According to TASK, ordered Mg0.5Cd0.5Se [No. 115] has a computed bandgap energy of 3.17 eV.
At the MS0 level, Li4CuNI2 [No. 71] shows a computed bandgap energy of 1.75 eV.
At the HSE06 level, Ag4SnSb [No. 123] (+1% (110) biaxial strain) shows a computed bandgap energy of 0.00 eV.
At the rMGGAC level, Be4Se3O [No. 215] shows a computed bandgap energy of 2.43 eV.
At the MGGAC level, ordered Mg0.5Hg0.5SnAsP [No. 5] shows a computed bandgap energy of 1.32 eV.
According to MN12-SX, GaBi3SeTe5 [No. 6] has a computed bandgap energy of 0.59 eV.
According to r2SCAN, Sr2ZrSnO6 [No. 12] has a computed bandgap energy of 4.71 eV.
According to sX-LDA, ordered Ga0.25Al0.75N [No. 115] (-3.6% biaxial strain in (001), no Poisson relaxation) has a computed bandgap energy of 4.14 eV. When Ga0.25Al0.75N (alloy, P63mc) is measured, the band gap is 5.2 eV (film, doped, 295 K, photoluminescence).
According to HSE06, AgZn3InO5 [P1] has a computed bandgap energy of 1.43 eV.
At the PBEsol level, FrAlTe2 [No. 194] shows a computed bandgap energy of 0.65 eV.
At the PBEsol level, cadmium gallate [No. 111] (+1.2% (001) biaxial strain) shows a computed bandgap energy of 1.42 eV. In the lab, unstrained CdGa2O4 (Fd-3m) shows a band gap of 3.5 eV (powder, diffuse reflectance).
At the r2SCAN level, NbTiC2 [No. 59] (with the lattice vectors of ZrTiC2) shows a computed bandgap energy of 0.00 eV.
According to HISS, L10 titanium aluminide (-1% [001] uniaxial strain) has a computed bandgap energy of 0.00 eV. In the lab, unstrained TiAl (phase not stated) shows a band gap of 0 eV (metallic, no gap).
According to HSE06+D3(BJ), Bi7SbSe12 [No. 6] has a computed bandgap energy of 1.35 eV.
At the HSE06 level, magnesium orthogermanate [No. 74] (-1% [001] uniaxial strain) shows a computed bandgap energy of 4.97 eV. When Mg2GeO4 (spinel, Fd-3m) is measured, the optical gap is 5.1 eV (film, spectroscopic ellipsometry).
At the HSE06 level, Ba2AlTaO6 [Fm-3m] (at 8 GPa) shows a computed bandgap energy of 5.24 eV.